Computed values

ordered ZnS<sub>0.2</sub>Te<sub>0.8</sub> [#82] / PBEsol+D3(BJ) / calculated band gap: 1.48 eV
AgZn3InS5 [P1], at 4 GPa / DSH / calculated band gap: 3.13 eV
Li4 Pb1 Sb2 [#166] / DFT-PBEsol / calculated band gap: 0.69 eV
antiperovskite Sr<sub>3</sub>PbO / DFT (LDA) / calculated band gap: 0.00 eV
K2 Pt1 S2 [#36], at 4 GPa / DD-r2SCANH / calculated band gap: 3.00 eV
CrB-type niobium monoboride, +0.8% biaxial strain in the (001) plane / DFT-HSE06 / calculated band gap: 0.00 eV; vs measured: unstrained NbB (Cmcm): band gap = 0 eV (a metal, no gap)
titanium monoselenide (TiSe) [#62] / DFT-r2SCAN / calculated band gap: 0.00 eV
Ir1 Mo1 Nb1 Ti1 [#216], on the lattice of TiTaNbIr / r2SCAN+SOC / calculated band gap: 0.00 eV
HgSc2Se2Te2 [C2], on the lattice of HgGa2Se2Te2 / evGW0@r2SCAN / calculated band gap: 2.16 eV
Au1 Cs2 F6 K1 [#225] / HSEsol (remark: doubtful: a missing or small moment may come from starting with too little spin, or none) / calculated band gap: 0.00 eV
tetragonal YNbO4 [I41/a], +1.5% uniaxial strain along [001], other dimensions held / DD-RSH-CAM+SOC / calculated band gap: 6.79 eV; vs measured: unstrained YNbO4 (C2/c): band gap = 4.1 eV (powder, absorption edge and luminescence excitation)
Be3 S5 Se1 Zn3 [#156], +2% biaxial strain in the (0001) plane, other dimensions held / DFT-HSE06 / calculated band gap: 3.29 eV
Al3 Fe2 Pd1 [#164] / PBEsol+DMFT / calculated band gap: 0.00 eV
MnZn3Te4 [P-42m], +1.6% biaxial strain in the (110) plane, other dimensions held / r2SCAN+rVV10 / calculated band gap: 1.55 eV
ZnCd2HgS3Se [Pm] / r2SCAN0 / calculated band gap: 2.34 eV
Hf1 N3 V1 Zr1 [#156], on the lattice of HfZrTiN3 / DFT-PBEsol / calculated band gap: 0.00 eV